First-principles data

crystal, space group, system, theory, remark, result, experiment
SnBiSbS4, R3m, "2D sheet, 2-layer-thick film", LDA, doubtful, electron affinity 5.21 eV, -
SnSi2Ge3, P3m1, -, GGA-PBEsol, -, E_form 0.07 eV atom⁻¹, -
gamma-CuI, -, -, r²SCAN, -, calculated largest eigenvalue gap in the neighborhood of the Fermi level 1.680 eV; calculated ε(lowest unoccupied) − ε(highest occupied) 1.680 eV, band gap = 3.1 eV (approximate value)
Al2AsP, P3m1, "(11-20) facet, d_slab = 9.9 Å", HSE06@PBE, -, ionization potential (IP) 5.97 eV, -
TiMo3S8, P-6m2, -, GFN1-xTB (tight binding), -, density of electronic states g(E) within roughly 0.4 eV on either side of the Fermi level 0.173 states/eV per atom, -
Zr2Zn, I4/mmm, "(100) surface, 4.9 Å film", LDA, -, E_vac − E_F 3.74 eV, -
GaAl3PSbAs2, Pm, -, GGA-PBEsol, -, E_form -0.31 eV atom⁻¹, -
Si4Ge3Sn, Cm, "neutral tin monovacancy (VSn), 32-atom supercell, elemental reference states", PET-OMat-S (machine-learned potential), -, E_f 2.48 eV, -
Al3NPAs, P3m1, -, GGA-PBEsol, -, second-order elastic constant C44 36.95 GPa; Poisson's ratio (Voigt–Reuss–Hill average) 0.323; Vickers hardness (empirical model) 5.708 GPa; longitudinal wave speed c_L in a polycrystal 6.760 km/s; aggregate shear-wave velocity V_S 3.456 km/s; Debye temperature from elastic constants 443.5 K, -
trigonal Te, P3121, "neutral oxygen interstitial defect (O_i), 27-atom supercell, elemental reference states", PBE+D3, doubtful: it includes the strain energy of another functional's geometry, E_f -0.58 eV, -
TiNbRu2, P4/mmm, -, GGA-PBEsol, -, density of electronic states g(E) within roughly 0.2 eV on either side of the Fermi level 0.753 states/eV per atom; average band velocity magnitude at E_F 3.534 10⁵ m/s; VRH shear modulus G 92.43 GPa; aggregate Young's modulus Y (VRH) 246.4 GPa; second-order elastic constant C11 385.3 GPa; second-order elastic constant C12 159.8 GPa, -
Mg4SnSiO8, F-43m, -, r2SCAN+D3(BJ), doubtful, hole effective mass (harmonic mean over directions) 1.065 mₑ, -
Si2SnGe, P-4m2, -, PET-OMAD-S (machine-learned potential), -, mean atomic volume 24.0 A^3/atom, -
Li6CuAl, P-6m2, -, GGA-PBEsol, -, bulk modulus B_0 27 GPa, -
AgAl, P2/m, "zinc incorporated on the silver sublattice (ZnAg) (next to 10 Ag and 2 Al), 1-in-16 replacement", PET-MAD-S 1.6 (machine-learned potential), -, ΔE_sub -0.02 eV, -
ScBiSb2Te6, -, 2D sheet, GGA-PBEsol, -, lattice constant a 4.214 angstrom; b-axis lattice constant 7.372 angstrom; out-of-plane distance between the outermost atoms 7.310 angstrom, -
Cu2Sb-type MnAlGe, -, "(100) facet, d_slab = 3.8 Å", optB86b-vdW, doubtful: it includes the strain energy of another functional's geometry, γ_surf 1.64 J/m², -
MnBi2Se2Te2, R-3m, "2D sheet, 2-layer-thick film", PBE+D3(BJ), -, cleavage energy 0.42 J/m², -
HfV3Si4Ge4, C222, -, GGA-PBE, doubtful: it includes the strain energy of another functional's geometry, ΔE_mix vs. F222 VSiGe and F222 HfSiGe 34.76 meV atom⁻¹, -
β-Co, -, "(110) facet, d_slab = 9.8 Å", GGA-PBEsol, -, E_vac − E_F 4.49 eV, "Co (fcc, Fm-3m): work function = 5 eV"
Hg4CdSeTe4, R3m, "(11-20) facet, d_slab = 6.8 Å", r2SCAN+rVV10, -, electron affinity 4.12 eV, -
LiGaS2, Pna21, "neutral Li-on-S antisite (site 1 of 2), 32-atom cell", PBEsol+D3(BJ), -, calculated largest eigenvalue gap in the neighborhood of the Fermi level 1.455 eV; calculated ε(lowest unoccupied) − ε(highest occupied) 0.173 eV, "LiGaS2 (Pna21): optical gap = 4.02 eV (at 80 K, from a Tauc plot of absorption, on a single crystal)"
YB2C2, P4/mbm, -, PET-MAD-S 1.6 (machine-learned potential), -, mean atomic volume 10.4 A^3/atom, -
KRbSeBr6, I-4m2, -, GGA-PBE, -, mean atomic volume 34.7 A^3/atom, -
L11 NiCu, -, "(11-20) facet, d_slab = 7.4 Å", GGA-PBEsol, -, net magnetic moment μ 0.19 μB/atom, -
GaAlN2, P3m1, -, GGA-PBE, -, calculated minimum direct band gap 2.687 eV, -
hexagonal CdSe, -, "arsenic incorporated on the selenium sublattice (AsSe), 1-in-18 replacement", GGA-PBE, -, calculated largest eigenvalue gap in the neighborhood of the Fermi level 0.681 eV; calculated ε(lowest unoccupied) − ε(highest occupied) 0.000 eV, undoped CdSe (P63mc): band gap = 1.7 eV (bulk)
Ti4AlSi3, Pm, -, r²SCAN, -, lattice constant a 5.062 angstrom; b-axis lattice constant 3.657 angstrom; unit-cell parameter c 6.600 angstrom; conventional unit-cell parameter β 90.14 deg, -
HfSi, P63/mmc, "(11-20) facet, d_slab = 3.7 Å", GGA-PBE, -, γ_surf 1.45 J/m², -
ZrSnS4, P2/m, -, B3LYP, -, calculated band gap 1.13 eV, -
CoNi3Si4, -, "(100) thin film, around 8 Å in thickness, indices relative to the ordered structure's axes, outermost Si exchanged for Al", GGA-PBE, -, density of electronic states g(E) within roughly 0.2 eV on either side of the Fermi level 0.650 states/eV per atom, -
ZrN, -, "(10-10) thin film, approx. thickness 8 Å, C instead of the outermost N", LDA, -, density of electronic states g(E) within roughly 0.2 eV on either side of the Fermi level 0.344 states/eV per atom, -